Calculated properties

We ran SevenNet-0+D3(BJ) (machine-learned potential) on the (11-20) surface of Ga5P2As3 (R3m) (3.9 Å film) and found that its specific surface energy is 0.72 J m⁻².

When an isolated sheet of HfTe5 (Cmcm) (2 layers) is calculated with HSE06 hybrid DFT (remark: doubtful: the step to a band edge, which was taken from another method's bands, may not hold here), the EA is 4.27 eV.

We ran DFT (PBEsol) on Au6Ag(001) surface (C2/m) (6.4 Å film) and found that its electron work function is 5.09 eV.

We ran DFT (PBE) on TiBrCl (P4/nmm) and found that its harmonic mean of the directional hole effective masses is 2.466 mₑ and its largest single-site spin moment (m_max) is 1.442 μB.

When neutral Hf on the Zr site (Hf(Zr)) in Hf2Zr2CN3 (R-3m) (32-atom cell, from the pure elements) is calculated with DFT (PBE), the E_form is -0.08 eV.

When PtNiGe2(100) surface (Pmn21) (7.2 Å film) is calculated with DFT (PBEsol), the electron work function is 4.76 eV.

We ran DFT (PBE) on rocksalt CaO (Fm-3m) and found that its cell volume per atom is 14.1 Å³ per atom. In experiments on CaO (Fm-3m), the volume is 13.94 Å³/atom (298 K, diffraction).

We ran DFT (PBEsol) on PtGe2 (Pnnm) and found that its E_f is -0.39 eV/atom.

We ran DFT (PBEsol) on LiBaP (P-62m) and found that its cell length a is 7.553 Å and its c is 4.522 Å.

When Al replacing Ta (Al(Ta)) in TaSiCSn (Pmm2) (25% Al) is calculated with DFT (PBEsol), the N(E) within ~0.4 eV of E_F is 0.409 states/eV per atom.

We ran r2SCAN meta-GGA on an isolated sheet of WMo2S6 and found that its EA is 4.23 eV.

We ran MACE-MPA-0 (machine-learned potential) on In3P2As (I-4m2) and found that its cell volume per atom is 27.6 Å³ per atom.

We ran DFT (PBE) on neutral O at an interstitial site (O(i)) in Mg2Cd2S3Se (Cmmm) (under -1% of biaxial strain in the (010) plane ({001} on the underlying tetragonal axes), 32-atom cell) and found that its maximum host-atom displacement Δr_max is 0.695 Å.

We ran vdW-DF-C09 on C replacing N (C(N)) (site 1 of 3) in Ta2Nb3N5 (Amm2) (20% C) (remark: doubtful) and found that its N(E) within ~0.4 eV of E_F is 0.311 states/eV per atom.

When NbWMo2S8 (Pmm2) is calculated with PBE+D3(BJ) (remark: doubtful), the N(E) within ~0.4 eV of E_F is 0.241 states/eV per atom.

When FeNiTe2(11-20) surface (P-3m1) (3.9 Å film) is calculated with MACE-MPA-0 (machine-learned potential), the specific surface energy is 0.18 J m⁻².

When Sn3CGe2(11-20) surface (P3m1) (8.1 Å film) is calculated with DFT (PBE), the EA is 4.20 eV.

We ran DFT (PBE) on In2TeS (Pmn21) and found that its incompressibility is 15 GPa.

When Zn2CdHg3S3Te3 (Cm) is calculated with DFT (PBEsol), the calculated electronic band gap is 0.00 eV.

When a neutral Al-on-In antisite in Sc3InAl2Sb6 (P4mm) (48-atom cell, from the pure elements) is calculated with DFT-LDA (remark: doubtful: it includes the strain energy of another functional's geometry), the E_form is 0.03 eV.

When diamond cubic Si(111) surface (15.7 Å film, hydrogen-capped) is calculated with r2SCAN meta-GGA, the EA is 3.77 eV.

We ran PBEsol+D3 on Cu4OSe(110) surface (P-43m) (13.2 Å film) (remark: doubtful: it includes the strain energy of another functional's geometry) and found that its specific surface energy is 0.22 J m⁻².

We ran DFT-LDA on YScO3(11-20) surface (R3c) (11.1 Å film) and found that its calculated minimum direct band gap is 3.605 eV.

When the (001) surface of beta-FeB (Pnma) (8.0 Å film) is calculated with PW91, the electron work function is 4.76 eV. Measurements on FeB (Pnma) find a work function of 3.6 eV.

When Pt3Ge2 (Cmcm) is calculated with PET-OMAD-S (machine-learned potential), the cell volume per atom is 15.9 Å³ per atom. Measurements on Pt3Ge2 (Pnma) find a volume of 15.83 Å³/atom (diffraction).

When Co replacing Mn (Co(Mn)) in PtMn (P4/mmm) (1 in 16) is calculated with PET-OMat-S (machine-learned potential), the substitution energy is 0.56 eV.

When Ni replacing Co (Ni(Co)) in IrCo3Si4 (R3) (16.7% Ni) is calculated with r²SCAN+rVV10, the calculated energy separation between the highest filled and lowest empty states is 0.000 eV.

When a sheet of Bi3SbSe3Te3 (Cm) (2 layers) is calculated with r²SCAN+D3(BJ), the harmonic mean of the directional hole effective masses is 0.398 mₑ.

When thortveitite-type Sc2Si2O7(110) surface (10.1 Å film) is calculated with rigid-ion Morse (force field), the specific surface energy is 1.15 J m⁻².

When Ga4SeS3 (P3m1) is calculated with DFT-LDA, the calculated largest E_g near the Fermi energy is 1.129 eV and the calculated energy separation between the highest filled and lowest empty states is 1.129 eV.

We ran r2SCAN meta-GGA on CuPt-ordered GaAlAs2(11-20) surface (10.2 Å film) and found that its E_vac − E_VBM is 5.43 eV.

When C replacing N (C(N)) (next to 3 In and 3 Y) in Y2ScInN4 (R3m) (6.25% C) is calculated with DFT-LDA (remark: doubtful), the net spin magnetic moment per cell is 0.132 μB and the largest single-site spin moment (m_max) is 0.053 μB.